r2SCAN+rVV10 gives Hf2Se (dihafnium selenide) (P-3m1) a volume of 20.7 Å³/atom.

r2SCAN gives Al3Ba (Pmmm) a volume of 26.2 Å³/atom.

r2SCAN gives IrOs2W2 (Cmcm) a volume of 14.8 Å³/atom.

r2SCAN+rVV10 predicts that AlBaSi (P6_3/mmc) has a volume of 27.5 Å³/atom.

r2SCAN predicts that C4Y2Zr3 (R-3m) has a volume of 16.2 Å³/atom.

r2SCAN predicts that PdIn (Pm-3m) has a volume of 17.5 Å³/atom.

PBE predicts that Al3Ba2Ca2Si3 (Amm2) has a volume of 27.1 Å³/atom.

r2SCAN+rVV10 gives AsB2P (R3m) a volume of 12.6 Å³/atom.

r2SCAN predicts that Lu2Pt2Cu (P4/mbm) has a volume of 19.6 Å³/atom.

r2SCAN+rVV10 gives Ba3ScTe5 (P6_3/mcm) a volume of 34.2 Å³/atom.

r2SCAN predicts that O7Sc2Ti2 (Fd-3m) has a volume of 10.7 Å³/atom.

r2SCAN+rVV10 gives AuBO3 (C2/c) a volume of 11.6 Å³/atom.

r2SCAN predicts that As2LaLi3 (P-3m1) has a volume of 19.3 Å³/atom.

r2SCAN+rVV10 predicts that BiAs (bismuth arsenide) (R3m) has a volume of 27.8 Å³/atom.

r2SCAN predicts that nitratine (sodium nitrate) (R-3c) has a volume of 12.1 Å³/atom. Measurements on it find a volume of 12.69 Å³/atom (diffraction).

r2SCAN+D4 gives YSF (yttrium fluorosulfide) (P6_3mc) a volume of 19.4 Å³/atom. When YSF (P63/mmc) is measured, the volume is 19.75 Å³/atom (diffraction).

r2SCAN+D4 predicts that F2TeTh (Pmc2_1) has a volume of 23.1 Å³/atom.

r2SCAN gives CoGd3Ni (C2/m) a volume of 23.3 Å³/atom. In the lab, CoGd3Ni (C2/m) shows a volume of 23.03 Å³/atom (296 K, diffraction).

r2SCAN gives SiC (silicon carbide) (Pnnm) a volume of 10.5 Å³/atom. As measured, SiC (R3m) has a volume of 10.35 Å³/atom (diffraction).

r2SCAN+rVV10 gives ThGe (Fm-3m) a volume of 28.0 Å³/atom. As measured, ThGe (Fm-3m) has a volume of 27.72 Å³/atom (diffraction).

r2SCAN predicts that CaRh2B2 (Fddd) has a volume of 14.4 Å³/atom. Experiment gives it a volume of 14.29 Å³/atom (diffraction).

r2SCAN predicts that Cu2Pt13Zn5 (P2/m) has a volume of 14.4 Å³/atom.

r2SCAN gives AlB2-type DyGa2 a volume of 20.6 Å³/atom. When it is measured, the volume is 20.70 Å³/atom (diffraction).

r2SCAN+rVV10 gives B4Cl2O5 (C2) a volume of 17.0 Å³/atom.

r2SCAN gives Y3Zr7Si6 (P-62m) a volume of 20.6 Å³/atom.

r2SCAN gives Cs10Cd2O7 (P-1) a volume of 29.6 Å³/atom.

r2SCAN predicts that AlGeNa (P4/nmm) has a volume of 21.1 Å³/atom. Experiment gives it a volume of 21.46 Å³/atom (diffraction).

r2SCAN predicts that KYSiS4 (P21) has a volume of 24.8 Å³/atom.

r2SCAN+rVV10 gives TlF (P4/nmm) a volume of 20.4 Å³/atom. In the lab, it shows a volume of 21.91 Å³/atom (diffraction).

r2SCAN+rVV10 gives F3Mg3N (Pm-3m) a volume of 10.5 Å³/atom. Experiment gives it a volume of 10.71 Å³/atom (diffraction).

r2SCAN predicts that BeLiP (P4/nmm) has a volume of 13.0 Å³/atom. When it is measured, the volume is 13.15 Å³/atom (diffraction).

r2SCAN gives Ni3Si (trinickel silicide) (I4/mmm) a volume of 10.4 Å³/atom.